First-principles data

PdGeTe4 (P2/m); r2SCAN meta-GGA; N(E) within ~0.2 eV of E_F: 0.496 states/eV per atom
CaMg2Ag2 (I4/mmm); vdW-DF2; N(E) within ~0.2 eV of E_F: 0.522 states/eV per atom
cubic NbFeCoSi (#216); DFT (PBEsol); N(E) within ~0.2 eV of E_F: 0.325 states/eV per atom; ⟨v_F⟩: 2.574 10⁵ m/s; spin polarization P close to the Fermi level: 86.04 %; arithmetic mean of the Voigt and Reuss shear moduli: 78.77 GPa; modulus of elasticity (Hill average): 213.2 GPa; elastic constant C11: 317.4 GPa
hexagonal Ti2Se (#194); MS-PBEl; N(E) within ~0.2 eV of E_F: 0.645 states/eV per atom
tetragonal TiMo2Ru3 (#123); HSE06 hybrid DFT; N(E) within ~0.2 eV of E_F: 0.685 states/eV per atom
hexagonal ScAgGa (#187); r2SCAN meta-GGA; N(E) within ~0.2 eV of E_F: 0.682 states/eV per atom; ⟨v_F⟩: 4.410 10⁵ m/s; Drude plasma energy ħω_p averaged over directions: 5.066 eV; ab-plane unscreened plasma frequency: 4.016 eV; Drude plasma frequency for light polarized along c: 6.690 eV; orientation-averaged ρλ product: 10.75 10⁻¹⁶ Ω m²
tetragonal Sc2ZrIn (#123); r2SCAN meta-GGA; N(E) within ~0.2 eV of E_F: 0.861 states/eV per atom; ⟨v_F⟩: 3.212 10⁵ m/s
hexagonal AgCu2Sn2 (#187); SOGGA; N(E) within ~0.2 eV of E_F: 0.360 states/eV per atom
hexagonal NiSi (#194); BEEF-vdW; N(E) within ~0.2 eV of E_F: 0.513 states/eV per atom; ⟨v_F⟩: 6.798 10⁵ m/s; total energy with respect to the Pnma structure: 475.6 meV/atom
tetragonal V2Mn (#139); HSE06 hybrid DFT; N(E) within ~0.2 eV of E_F: 0.368 states/eV per atom; ⟨v_F⟩: 5.933 10⁵ m/s; arithmetic mean of the Voigt and Reuss shear moduli: 128.6 GPa; modulus of elasticity (Hill average): 329.4 GPa; elastic constant C11: 480.7 GPa; elastic constant C12: 136.9 GPa
tetragonal Sr2IrAuC (#123); r2SCAN meta-GGA; N(E) within ~0.2 eV of E_F: 0.325 states/eV per atom; Drude plasma energy ħω_p averaged over directions: 4.405 eV; ab-plane unscreened plasma frequency: 2.257 eV; Drude plasma frequency for light polarized along c: 6.929 eV; orientation-averaged ρλ product: 19.73 10⁻¹⁶ Ω m²; basal-plane ρλ: 65.06 10⁻¹⁶ Ω m²
Mg3CuAg2 (P4/mmm); vdW-DF; N(E) within ~0.2 eV of E_F: 0.317 states/eV per atom
hexagonal AgSn2 (#194); r2SCAN meta-GGA; N(E) within ~0.2 eV of E_F: 0.385 states/eV per atom; Drude plasma energy ħω_p averaged over directions: 8.232 eV; ab-plane unscreened plasma frequency: 8.188 eV; Drude plasma frequency for light polarized along c: 8.321 eV; orientation-averaged ρλ product: 9.323 10⁻¹⁶ Ω m²; basal-plane ρλ: 9.476 10⁻¹⁶ Ω m²
orthorhombic CuGe2As3 (#44); PBEsol+D3(BJ); N(E) within ~0.2 eV of E_F: 0.119 states/eV per atom
orthorhombic TaPt2 (#63), -0.75% uniaxial strain along [100]; DFT (PBEsol); N(E) within ~0.2 eV of E_F: 0.419 states/eV per atom; strain energy per atom: 9.296 meV/atom; uniaxial stress (tension positive): -3.249 GPa
tetragonal Ta3Cr (#123); HISS; N(E) within ~0.2 eV of E_F: 0.731 states/eV per atom; ⟨v_F⟩: 4.997 10⁵ m/s
hexagonal CrNi5 (#189); HSE06 hybrid DFT; N(E) within ~0.2 eV of E_F: 0.420 states/eV per atom; spin polarization P close to the Fermi level: -39.85 %; highest spin magnetic moment among all atomic sites: 3.427 μ_B
tetragonal PtZn2 (#139), on the lattice of PtAu2; HSE06 hybrid DFT; N(E) within ~0.2 eV of E_F: 0.291 states/eV per atom
Mo3Al5 (Cmmm); revTPSS; N(E) within ~0.2 eV of E_F: 0.663 states/eV per atom
TaRhCu2 (I-4m2); DFT (PBEsol); N(E) within ~0.2 eV of E_F: 0.568 states/eV per atom; ⟨v_F⟩: 2.163 10⁵ m/s; arithmetic mean of the Voigt and Reuss shear moduli: 60.04 GPa; modulus of elasticity (Hill average): 165.5 GPa; elastic constant C11: 255.3 GPa; elastic constant C12: 233.0 GPa
orthorhombic Pd5Al3 (#65); LDA (VWN); N(E) within ~0.2 eV of E_F: 0.381 states/eV per atom
tetragonal CdGeSe2 (#123); DFT-LDA; N(E) within ~0.2 eV of E_F: 0.140 states/eV per atom
orthorhombic Zr4CN3 (#38), on the lattice of Nb4CN3; DFT (PBEsol); N(E) within ~0.2 eV of E_F: 0.564 states/eV per atom
tetragonal BaAgO2 (#123); PBEsol+D3(BJ); N(E) within ~0.2 eV of E_F: 0.174 states/eV per atom; ⟨v_F⟩: 7.595 10⁵ m/s
RbPtF6 (R-3m); rVV10 (remark: doubtful: the cell's symmetry or starting geometry may have kept it from a lower structure); N(E) within ~0.2 eV of E_F: 1.448 states/eV per atom
orthorhombic ordered PbGe0.4Si0.6 (#44); rSCAN; N(E) within ~0.2 eV of E_F: 0.372 states/eV per atom
orthorhombic TiMo3B4 (#25), on the lattice of TiNb3B4; r2SCAN meta-GGA; N(E) within ~0.2 eV of E_F: 0.408 states/eV per atom
tetragonal Au5Pd (#123); r2SCAN meta-GGA; N(E) within ~0.2 eV of E_F: 0.304 states/eV per atom
rhombohedral Sb, +3% biaxial strain in the (10-10) plane, other dimensions held; r2SCAN meta-GGA; N(E) within ~0.2 eV of E_F: 0.066 states/eV per atom; strain energy per atom: 13.07 meV/atom; half-trace of the in-plane stress tensor (compression negative): 2.038 GPa
tetragonal Ti2PdNi3Al2 (#115), +4.5% shear strain between [001] and [100]; r2SCAN meta-GGA; N(E) within ~0.2 eV of E_F: 0.728 states/eV per atom; strain energy per atom: 6.074 meV/atom; shear stress: 3.635 GPa
tetragonal WMoSn (#139), +0.5% biaxial strain in the (001) plane; revTPSS; N(E) within ~0.2 eV of E_F: 0.349 states/eV per atom
rocksalt ZrN, -1.5% biaxial strain in the (111) plane; DFT-LDA; N(E) within ~0.2 eV of E_F: 0.312 states/eV per atom; ⟨v_F⟩: 10.40 10⁵ m/s; Drude plasma energy ħω_p averaged over directions: 8.920 eV; ab-plane unscreened plasma frequency: 8.947 eV; Drude plasma frequency for light polarized along c: 8.866 eV; orientation-averaged ρλ product: 6.699 10⁻¹⁶ Ω m² [experimental value: ZrN (Fm-3m): plasma energy = 8.07 eV (at room temperature, by spectroscopic ellipsometry, on an epitaxial film), plasma energy = 8.08 eV (film, Drude-Lorentz fit to a published dielectric function), plasma energy = 7.35 eV (film, 295 K, Drude-Lorentz fit to published optical spectra)]